1. diamond (carbon): HSE06 hybrid DFT calculated band gap 5.32 eV; vs lab value: band gap 5.47 eV (diamond II)
2. orthorhombic PtCu5 in Cmmm, #65, (0 1 0)-oriented surface, 16.1 Å thick film: r2SCAN meta-GGA mean distance to the nearest neighbour 2.543 Å, distance between the film's outermost nuclei 14.37 Å, shortest distance between two atoms 2.512 Å
3. α-NaVO3 in C2/c: WC (remark: doubtful: it includes the strain energy of another functional's geometry) formation energy -2.29 eV/atom; vs lab value: formation enthalpy -1151 kJ/mol, or -2.3868 eV/atom (298 K)
4. tetragonal hafnia in P42/nmc, #137, F-for-O substitution, on 1 of 16 sublattice sites: DFT (PBEsol) substitution energy 2.22 eV
5. Heusler LiAg2In in Fm-3m, (110) surface, 7.1 Å film: r2SCAN meta-GGA (remark: doubtful: the cell's symmetry or starting geometry may have kept it from a lower structure) work function 4.12 eV
6. monoclinic AgInI4 in P2/m, #10, nanosheet, number of layers: 3: PBE+D3(BJ) ionization energy 5.54 eV
7. orthorhombic ordered Ga0.2Al0.8Sb in Imm2, #44, (1 0 0)-oriented surface, 4.4 Å thick film: PET-MAD-S 1.6 (machine-learned potential) surface energy 0.54 J/m2
8. fcc Ir in Fm-3m, (110) surface, 12.2 Å film: optB88-vdW work function 5.33 eV; vs lab value: work function 5.42 eV (single crystal, (110) face, recommended value from a review of measurements)
9. 2-MnP4 in P-1: MACE-MPA-0 (machine-learned potential) formation energy -0.37 eV/atom
10. Sn3SiC4 in P-43m: r2SCAN meta-GGA mean electron effective mass 0.59 m_e
11. Ge6SiC in P3m1, (11-20) surface, 3.9 Å film: DFT (PBE) ionization energy 4.63 eV
12. monoclinic SnPbGe6Te8 in Cm, #8: DFT (PBEsol) volume 27.5 Å³/atom
13. trigonal ordered In0.5Ga0.5Sb in P3m1, #156, (11-20)-oriented surface, 6.7 Å thick film: AM05 ionization energy 4.75 eV
14. ZrO2 in Pca21, (100) surface, 5.3 Å film: r2SCAN meta-GGA (remark: doubtful: the cells may differ in a second way, such as a distortion that only some of them made, so their differences needn't come from the stated change) surface energy 1.33 J/m2; vs lab value: ZrO2 (monoclinic, P21/c): mean surface energy 1.9 J/m² (surface enthalpy, derived from calorimetric data)
15. C15 TaCo2 in Fd-3m, Ni substituting for Co, 1 in 16: DFT (PBE) substitution energy -0.03 eV
16. cubic ordered AuAl0.5Ga1.5 in Pn-3m, #224: SevenNet-l3i5 (machine-learned potential) formation energy -0.28 eV/atom
17. TaW in Cmmm: PET-OMAD-S (machine-learned potential) formation energy -0.05 eV/atom
18. orthorhombic MoReSe4 in Pmma, #51: PBE+D3(BJ) density of states within about 0.4 eV of the Fermi level 0.382 states/eV per atom
19. cubic Si4Ge3C in P-43m, #215, Al-for-Si substitution, 6.25% Al-doped: GFN1-xTB (tight binding) density of states within about 0.4 eV of the Fermi level 0.266 states/eV per atom
20. TaNb3C4 in P-6m2: DFT (PBE) density of states within about 0.4 eV of the Fermi level 0.394 states/eV per atom
21. sodalite-type tetracalcium trialuminate, F-for-O substitution (4-fold site), on 1 of 26 sublattice sites: DFT (PBE) lattice constant a 8.929 Å, mean distance from the doped site to its 4 nearest neighbours 2.546 Å, change in volume per atom 1.892 %
22. cubic ordered Sn0.125Ge0.875 in P-43m, #215: CHGNet 0.3.0 (machine-learned potential) transverse speed of sound in a polycrystal 0.877 km/s, elastic Debye temperature 101.4 K
23. monoclinic HfSnSe2Te2 in P2/m, #10, nanosheet, thickness 1 layer: DFT (PBE) (remark: doubtful: the k-mesh, or the interpolation on it, may be too coarse) density of states within about 0.2 eV of the Fermi level 0.294 states/eV per atom
24. rhombohedral ordered Sn0.1Ge0.6Si0.3 in R3m, #160, neutral Sn-on-Ge antisite (site 6 of 6), supercell size: 30 atoms: r2SCAN meta-GGA density of states within about 0.4 eV of the Fermi level 0.046 states/eV per atom
25. monoclinic ordered Ga0.5Al0.25In0.25As0.5Sb0.5 in Pm, #6: PET-MAD-S 1.6 (machine-learned potential) formation energy -0.34 eV/atom
26. cassiterite (stannic oxide), (1 0 0)-oriented surface, 4.8 Å thick film: r2SCAN meta-GGA ionization energy 8.43 eV; vs lab value: SnO2 (P42/mnm): ionisation energy 7.9 eV
27. rhombohedral ordered In0.25Ga0.75P in R3m, #160, neutral Ga-on-P antisite (site 3 of 4), supercell size: 32 atoms: revPBE+D3(BJ) (remark: doubtful) net spin moment of the cell 0.134 μB, largest spin moment on one atom 0.030 μB
28. Hf6Ta2TeSSe14, sheet: revPBE calculated band gap 0.00 eV
29. LiIr3 in Imm2, (100) surface, 8.0 Å film: DFT-LDA work function 4.78 eV
30. Co5Ge2Si3 in P4/mmm, (101) surface, 10.8 Å film: DFT (PBEsol) work function 4.86 eV
31. ilmenite nickel(II) titanate, (0001)-oriented surface, 13.8 Å thick film: DFT (PBE) mean distance to the nearest neighbour 1.894 Å, distance between the film's outermost nuclei 11.67 Å, shortest distance between two atoms 1.795 Å
32. rhombohedral ordered Mg0.5Zn0.5O in R-3m, #166: HSE06+D3(BJ) calculated band gap 4.44 eV; vs lab value: Mg0.5Zn0.5O (alloy): band gap 4.5 eV (film, metastable solid solution)